Calculated properties

zinc-blende BP in F-43m, +2.4% biaxial strain in the (110) plane, other dimensions held
functional: GW (G0W0@PBE)
theoretical smallest direct gap: 3.874 eV
experimental value: BP (F-43m): smallest direct gap = 4.25 eV (film, photo- and electroreflectance)

LiZnSb in P4/nmm
functional: DFT-r2SCAN
formation energy: -0.40 eV/atom

ordered MgS₀.₅Se₀.₅ in P3m1
functional: DFT-HSE06
theoretical band gap: 3.90 eV

ordered Ba₀.₅Ca₀.₅RuO₃ in Imm2, on the lattice of BaSrRu2O6
functional: DFT-HSE06
theoretical band gap: 0.00 eV

CrZrHfN₃ in I4mm
functional: WC
theoretical band gap: 0.00 eV

WSiC₂ in R3m, +2.25% uniaxial strain along [0001], other dimensions held
functional: DFT-PBEsol
density of states within about 0.2 eV of the Fermi level: 0.401 states/eV per atom
mean Fermi velocity: 3.412 10⁵ m/s

ordered SnHf₀.₅Zr₀.₅O₃ in Fm3̄m
functional: MACE-MPA-0 (machine-learned potential)
remark: without LO-TO splitting
highest zone-center phonon frequency: 817 cm-1

ordered PbS₀.₅Se₀.₅ in Fd3̄m
functional: PET-MAD-S 1.6 (machine-learned potential)
bulk modulus: 52 GPa